SevenNet-l3i5 (machine-learned potential) run on S5 Te1 Zn6 in P3m1 (remark: without LO-TO splitting) finished: highest phonon wavenumber at q = 0 (without LO–TO splitting) = 319 1/cm
r²SCAN run on Hf1 Re2 in P6₃/mmc, -0.75% isotropic strain within the (0001) plane (remark: without LO-TO splitting) finished: highest phonon wavenumber at q = 0 (without LO–TO splitting) = 256 1/cm
SevenNet-0 (machine-learned potential) run on CuScW2O8 in P2 (remark: without LO-TO splitting) finished: highest phonon wavenumber at q = 0 (without LO–TO splitting) = 794 1/cm
MACE-MPA-0 (machine-learned potential) run on MgCdZnO3 in P3m1, -0.5% biaxial strain in the (0001) plane (remark: without LO-TO splitting) finished: highest phonon wavenumber at q = 0 (without LO–TO splitting) = 574 1/cm
MACE-MPA-0 (machine-learned potential) run on Ni2 Pd1 Pt1 in P4/mmm (remark: without LO-TO splitting) finished: highest phonon wavenumber at q = 0 (without LO–TO splitting) = 223 1/cm
GGA-PBE run on rock-salt PbSe in Fm-3m, -1% biaxial strain in the (111) plane (remark: without LO-TO splitting) finished: highest phonon wavenumber at q = 0 (without LO–TO splitting) = 41 1/cm [experimental value: unstrained PbSe (NaCl type, Fm-3m): zone-centre TO phonon = 44 cm⁻¹ (77 K)]
PBE+D3(BJ) run on wurtzite HgTe (remark: without LO-TO splitting) finished: highest phonon wavenumber at q = 0 (without LO–TO splitting) = 136 1/cm [experimental value: HgTe (zinc blende, F-43m): highest zone-centre phonon = 116 cm⁻¹ (film, 1.5 K, resonant Raman scattering)]
PET-OMat-S (machine-learned potential) run on C1 N1 Nb2 in P3̄m1, +2% isotropic strain within the (0001) plane (remark: without LO-TO splitting) finished: highest phonon wavenumber at q = 0 (without LO–TO splitting) = 672 1/cm
DFT-LDA run on Al3 As1 P2 in Imm2, +1.6% isotropic strain within the (001) plane (remark: without LO-TO splitting) finished: highest phonon wavenumber at q = 0 (without LO–TO splitting) = 428 1/cm
SevenNet-0 (machine-learned potential) run on Mg3 O2 Te1 in P3̄m1 (remark: doubtful: it relaxed to a cell whose proportions differ from the given one's by over 8%; without LO-TO splitting) finished: highest phonon wavenumber at q = 0 (without LO–TO splitting) = 392 1/cm
GGA-PBE run on O2 Si1 in I4₁/amd, -0.8% uniaxial strain parallel to [100] (remark: without LO-TO splitting) finished: highest phonon wavenumber at q = 0 (without LO–TO splitting) = 924 1/cm [experimental value: unstrained O2 Si1 (rutile (stishovite), P42/mnm): highest zone-centre phonon = 967 cm⁻¹ (Raman scattering)]
GGA-PBEsol run on Ga2 In1 Sb3 in P3m1 (remark: without LO-TO splitting) finished: highest phonon wavenumber at q = 0 (without LO–TO splitting) = 211 1/cm
GGA-PBEsol run on Mg1 Te3 Zn2 in P3m1 (remark: without LO-TO splitting) finished: highest phonon wavenumber at q = 0 (without LO–TO splitting) = 276 1/cm
PET-OMAD-S (machine-learned potential) run on C1 P1 Ta1 W1 in P3m1 (remark: without LO-TO splitting) finished: highest phonon wavenumber at q = 0 (without LO–TO splitting) = 710 1/cm
MACE-MPA-0 (machine-learned potential) run on Mo1 N2 V1 in R3̄m (remark: without LO-TO splitting) finished: highest phonon wavenumber at q = 0 (without LO–TO splitting) = 460 1/cm
PET-OMat-S (machine-learned potential) run on ordered Ge₀.₇₅Si₀.₂₅ in C2/m (remark: without LO-TO splitting) finished: highest phonon wavenumber at q = 0 (without LO–TO splitting) = 437 1/cm